| Formula | Space group | System | observed | Method | Average volume per atom [Å3/atom] |
|---|---|---|---|---|---|
| antifluorite dirubidium sulfide | Fm$\bar{3}$m | at 1.5 gigapascals | Rb2S (Fm-3m) at ambient pressure: volume = 37.31 Å³/atom (diffraction) | AM05 | 36.5 |
| MgCdZn$_4$O$_6$ | P2/m | +0.8% isotropic strain within the (001) plane | - | MACE-MPA-0 (machine-learned potential) | 10.8 |
| Cu2SnAg | P-6m2 | - | - | PBE | 18.4 |
| 1T-nickel ditelluride | - | -1.5% isotropic strain within the (10$\bar{1}$0) plane | unstrained NiTe2 (P-3m1): volume = 22.94 Å³/atom (diffraction) | PBE+D3(BJ) | 21.4 |
| L12 yttrium trialuminide | Pm$\bar{3}$m | - | - | LDA | 18.3 |
| scotlandite (lead sulphite) | - | +2.25% isotropic strain within the (010) plane | unstrained PbSO3 (P21/m): volume = 14.77 Å³/atom (diffraction) | PET-MAD-S 1.6 (machine-learned potential) | 15.2 |
| Cu$_2$ZrWO$_6$ | R$\bar{3}$ | - | - | PET-MAD-S 1.6 (machine-learned potential) | 11.2 |
| ordered Mg$_{0.2}$Zn$_{0.8}$O | P3m1 | - | - | PBEsol | 11.9 |